Computed values

At the PBEsol+D3(BJ) level, SnPbCs$_{2}$I$_{6}$ in P4/mmm, no. 123 (remark: doubtful: it includes the strain energy of another functional's geometry) shows a formation energy of -1.4 eV/atom.
At the GGA-PBE level, ordered In$_{0.25}$Ga$_{0.75}$Sb in R3m, no. 160 (under an applied pressure of 8 GPa) shows a volume of 28 Å³/atom.
According to GGA-PBEsol, Mg$_{2}$GeO$_{2}$Te$_{2}$ in Cm, no. 8 has a formation energy of -1.3 eV/atom.
According to PET-OMAD-S (machine-learned potential), Si5GeSb8 in Pm has a lowest optical phonon at the zone centre (negative if imaginary) of -32.18 cm⁻¹.
According to PW91, a sheet of SnSeTe has an ionization potential of 5.3 eV.
At the HSE06+D3(BJ) level, NaBiS2 in I41/amd shows a calculated band gap of 1.2 eV. Measurements on NaBiS2 (alloy, Fm-3m) find a band gap of 1.4 eV (nanostructure, optical absorption).
At the GGA-PBE level, MgHgZn2S4 in P3m1 shows a lattice constant a of 3.982 Å, a lattice constant c of 13.11 Å, a density of 4.462 g/cm³, a mean distance to the nearest neighbour of 2.404 Å, a shortest distance from Hg to its first shell of neighbours of 2.545 Å and a longest distance from Hg to its first shell of neighbours of 2.562 Å.
According to PET-OMAD-S (machine-learned potential), Al$_{2}$NAs in P$\bar{4}$m2, no. 115 has an elastic constant C44 of 64.98 GPa, a Poisson's ratio (Hill average) of 0.293, a Vickers hardness (empirical estimate) of 8.239 GPa, a longitudinal speed of sound in a polycrystal of 7.023 km/s, a transverse speed of sound in a polycrystal of 3.799 km/s and an elastic Debye temperature of 504.2 K.
At the GFN1-xTB (tight binding) level, SiC in P-6m2 (started as P-6m2) shows an elastic constant C33 of 17.44 GPa, an elastic constant C44 of 0.52 GPa and a Poisson's ratio (Hill average) of 0.308. Experimentally, SiC (alpha, P63mc) has a Poisson's ratio of 0.142 (ceramic, 298 K, sintered, >98 wt% SiC, bulk density 3.14-3.18 g/cm3).
At the DFT-LDA level, Ge$_{2}$SiN$_{4}$ in P2$_{1}$/m, no. 11 ((001) in-plane biaxial strain of +0.8%) shows a lattice constant a of 7.897 Å, a lattice constant b of 3.029 Å, a lattice constant c of 7.844 Å, a density of 4.684 g/cm³, a mean distance to the nearest neighbour of 1.773 Å and a shortest distance from Ge to its first shell of neighbours of 1.820 Å.
According to PBEsol+D3, α-AlLiO$_{2}$ has a calculated smallest direct gap of 6.585 eV.
According to Stillinger-Weber (force field), ordered ZnSe$_{0.5}$Te$_{0.5}$ in P3m1, no. 156 ((11$\bar{2}$0) plane strained biaxially by +1.5%, remaining dimensions unchanged) has an energy relative to the unstrained cell of 5.940 meV/atom and a mean in-plane stress, positive in tension of 2.395 GPa.
According to GGA-PBEsol, Be in P6$_{3}$/mmc, no. 194 ((0001) plane strained biaxially by +1.6%, remaining dimensions unchanged) (remark: without LO-TO splitting) has a highest zone-center phonon of 691 cm-1.
According to PET-OMat-S (machine-learned potential), A15 Ta3Ge in Pm-3n has a volume of 17 Å³/atom.
According to PET-OMat-S (machine-learned potential), ZnTe in P6422 has a formation energy of -0.3 eV/atom. In experiments on ZnTe (zincblende (B3), F-43m), the formation enthalpy is -120 kJ/mol (298 K).
At the BLYP level, BiKO$_{2}$ in R$\bar{3}$m, no. 166 shows a hole mass (harmonic mean over directions) of 2.469 m_e.
According to GGA-PBE, TiMoHf in Pnma, no. 62 (under an applied pressure of 10 GPa) has a volume of 17 Å³/atom.
According to GGA-PBE, RuHf$_{3}$N$_{4}$ in R$\bar{3}$m, no. 166 has a density of 12.86 g/cm³, a mean distance to the nearest neighbour of 2.223 Å, a lattice constant a of 3.259 Å, a lattice constant c of 29.18 Å and a mean distance from the Ru site to its 6 nearest neighbours of 2.157 Å.
At the HSE06@PBE level, AgAlSeTe in Cc (-3.6% biaxial strain in the (001) plane, other dimensions held) shows a calculated smallest direct gap of 2.183 eV.
According to GGA-PBEsol, ordered Mg$_{0.375}$Zn$_{0.625}$O in P3m1, no. 156 ((11$\bar{2}$0) in-plane biaxial strain of +1%) has a calculated smallest direct gap of 1.040 eV.
At the MACE-MPA-0 (machine-learned potential) level, CoFeB$_{2}$ in Pmc2$_{1}$, no. 26 shows an energy relative to the P21/m order of -2.292 meV/atom.
According to WC, bcc Ta has a density of states within about 0.2 eV of the Fermi level of 1.361 states/eV per atom and a mean Fermi velocity of 5.877 10⁵ m/s.
According to vdW-DF-cx, TaK$_{2}$SbO$_{6}$ in P4/mmm, no. 123 (under an applied pressure of 4 GPa) has a calculated smallest direct gap of 0.945 eV.
According to DFT-LDA, GeNbCSn in R3m, no. 160 has a density of states within about 0.2 eV of the Fermi level of 0.451 states/eV per atom and a mean Fermi velocity of 6.724 10⁵ m/s.
At the r2SCAN meta-GGA level, Ba3HfTi2O9 in Pmm2 (-0.8% uniaxial strain along [010]) shows an electron effective mass of 0.89 m_e.
According to LAK, Zr$_{2}$PbBaO$_{6}$ in P4/mmm, no. 123 ((001) in-plane biaxial strain of +1%) (remark: doubtful) has a hole mass (harmonic mean over directions) of 1.587 m_e.
At the GGA-PBE level, TaNb5C5 in Cm shows a volume of 12 Å³/atom.
According to MS2, AlCo$_{3}$B in Pm$\bar{3}$m, no. 221 has a magnetic moment of 0.5 μB/atom.
According to Stillinger-Weber (force field), a 2D sheet of ordered WSe$_{1.5}$Te$_{0.5}$ (+0.75% in-plane uniaxial strain perpendicular to the shortest lattice vector) has an energy relative to the unstrained cell of 0.640 meV/atom and a uniaxial stress, positive in tension of 0.841 N/m.
According to r2SCAN meta-GGA, ZrN in P6$_{3}$/mmc, no. 194 (-2% [1$\bar{1}$00] uniaxial strain) has a lowest optical phonon at the zone centre (negative if imaginary) of 174.7 cm⁻¹.
According to MS2, B2 RuTi in Pm$\bar{3}$m, no. 221 has a formation energy of -0.8 eV/atom. In experiments on it, the formation enthalpy is -154 kJ/mol (by calorimetry).
According to GGA-PBEsol, Zr$_{2}$SrBaO$_{6}$ in R3m, no. 160 ((0001) in-plane biaxial strain of +0.75%) has a hole mass (harmonic mean over directions) of 1.319 m_e, an energy relative to the unstrained cell of 1.297 meV/atom and a mean in-plane stress, positive in tension of 2.123 GPa.